1. tetradymite-type Bi2TeSe2: HSE06+D3 atomic volume 28.9 Å3/atom; vs experimental value: volume = 29.43 Å³/atom (diffraction)
2. Rh6InGe4 (P-6m2): DFT-PBE atomic volume 15.6 Å3/atom